{"compound": "monoclinic Nb3TaSe6", "space_group": "#6", "system": "+1% biaxial strain in the (001) plane", "method": "DFT (PBEsol)", "electronic density of states near the Fermi level (within about 0.2 eV) [states/eV per atom]": 0.435, "energy difference ΔE with respect to the unstrained lattice [meV/atom]": 1.587, "mean in-plane normal stress in the tension-positive convention [GPa]": 1.460}
{"compound": "alpha-NaS", "method": "DFT (PBE)", "hole effective mass m_h* harmonically averaged over directions [m0]": 1.014}
{"compound": "orthorhombic Ti3ZrO8", "space_group": "#21", "system": "-1.5% biaxial strain in the (010) plane", "method": "rigid-ion Morse (force field)", "volume per atom [A^3/atom]": 12.0}
{"compound": "hexagonal GaInZn2O5", "space_group": "#194", "system": "+1.5% biaxial strain in the (0001) plane", "experiment": "unstrained GaInZn2O5 (P63/mmc): electron mass = 0.2 m_e (Seebeck coefficient against carrier density)", "method": "DFT (PBE)", "m_e* [m0]": 0.18}
{"compound": "CdZnO2", "space_group": "P-4m2", "system": "-2.4% biaxial strain in the (001) plane", "method": "DFT (LDA)", "lowest zone-center optical phonon frequency (negative if imaginary) [cm⁻¹]": 85.41}
{"compound": "cubic Fe", "space_group": "#225", "experiment": "Fe (bcc, Im-3m): bulk modulus = 168.3 GPa", "method": "DFT (PBE)", "remark": "doubtful", "bulk modulus K [GPa]": 287}
{"compound": "sphalerite-type CdTe", "experiment": "highest zone-centre phonon = 141 cm⁻¹ (Raman scattering)", "method": "CHGNet 0.3.0+D3(BJ) (machine-learned potential)", "remark": "without LO-TO splitting", "maximum zone-center phonon frequency (no LO-TO splitting) [cm⁻¹]": 115}
{"compound": "tetragonal TiNbSr2O6", "space_group": "#87", "method": "DFT (PBE)", "ΔH_f [eV per atom]": -3.14}
{"compound": "TeI", "space_group": "Aea2", "experiment": "TeI (P-1): volume = 38.41 Å³/atom (diffraction)", "method": "r2SCAN+D3(BJ)", "volume per atom [A^3/atom]": 38.2}
{"compound": "beta-Zr2N2S", "system": "+3% uniaxial strain along [1-100]", "method": "DFT (r2SCAN)", "m_e* [m0]": 0.44}
{"compound": "CdHgPBr", "space_group": "Pmm2", "method": "DFT (PBEsol)", "volume per atom [A^3/atom]": 29.2}
{"compound": "rhombohedral Si2GeSn", "space_group": "#160", "method": "DFT (r2SCAN)", "volume per atom [A^3/atom]": 24.2}
{"compound": "orthorhombic CrFeAg2F7", "space_group": "#74", "method": "PBE+U", "net magnetic moment μ [Bohr magnetons per atom]": 0.64}
{"compound": "monoclinic GeHf2N4", "space_group": "#11", "method": "DFT (PBE)", "volume per atom [A^3/atom]": 15.1}
{"compound": "trigonal Mo4S7Se", "space_group": "#156", "method": "PBE+D3(BJ)", "hole effective mass m_h* harmonically averaged over directions [m0]": 0.943}
{"compound": "monoclinic V3TiO8", "space_group": "#10", "method": "DFT (r2SCAN)", "net magnetic moment μ [Bohr magnetons per atom]": 0.25}
{"compound": "ZrTiSeS3O2", "system": "sheet, +1% biaxial strain in its plane", "method": "DFT (PBEsol)", "remark": "doubtful", "m_e* [m0]": 0.57}
{"compound": "wurtzite AlN", "space_group": "#186", "system": "-0.5% uniaxial strain along [0001]", "method": "PBEsol+D3(BJ)", "hole effective mass m_h* harmonically averaged over directions [m0]": 0.647}
{"compound": "tetragonal AlLaSi", "space_group": "#109", "method": "PET-OMat-S (machine-learned potential)", "volume per atom [A^3/atom]": 22.9}
{"compound": "trigonal Sn3SiSe8", "space_group": "#164", "system": "-1.5% biaxial strain in the (0001) plane", "method": "PBE+D3(BJ)", "energy difference ΔE with respect to the unstrained lattice [meV/atom]": 4.723, "mean in-plane normal stress in the tension-positive convention [GPa]": -2.061}
{"compound": "rhombohedral MnCdTe2", "space_group": "#160", "method": "DFT (PBE)", "remark": "not the ground state", "net magnetic moment μ [Bohr magnetons per atom]": 1.25}
{"compound": "CdMgZn2Se4", "space_group": "P-42m", "system": "+2.4% biaxial strain in the (110) plane", "method": "HSE06@PBE", "calculated minimum direct energy gap [eV]": 1.827}
{"compound": "monoclinic Zn2Cd3S3Se2", "space_group": "#8", "system": "+3.38% shear strain between [001] and [010]", "method": "DFT (PBEsol)", "hole effective mass m_h* harmonically averaged over directions [m0]": 0.255, "energy difference ΔE with respect to the unstrained lattice [meV/atom]": 1.510, "τ_shear [GPa]": 0.612}
{"compound": "hexagonal WNbSe2Te2", "space_group": "#187", "system": "-1.5% uniaxial strain along [11-20]", "method": "DFT (LDA)", "electronic density of states near the Fermi level (within about 0.2 eV) [states/eV per atom]": 0.540, "energy difference ΔE with respect to the unstrained lattice [meV/atom]": 2.393, "uniaxial normal stress (compression negative) [GPa]": -2.040}